First-principles data

We ran PET-OMat-S+D3(BJ) (machine-learned potential) on COS (carbon oxysulfide) [R3m] (P = 3 GPa) and found that its volume per atom is 17 Å^3/atom. When intermetallic UMn2 [Imma] is calculated with DFT-LDA, the volume per atom is 13 Å^3/atom. Experiment gives it a volume of 15.13 Å³/atom (diffraction).